Calculated properties

zinc-blende ZnTe, (111) biaxial strain, ε = -1% by GGA-PBE (remark: without LO-TO splitting) -> maximum zone-center phonon frequency (no LO-TO splitting) 173 cm^-1; vs measured: unstrained ZnTe (zinc blende, F-43m): highest zone-centre phonon 177 cm⁻¹ (single crystal, 300 K, off-resonance Raman)
AlGa4As5 (space group R3m) by GFN1-xTB (tight binding) (remark: without LO-TO splitting) -> maximum zone-center phonon frequency (no LO-TO splitting) 332 cm^-1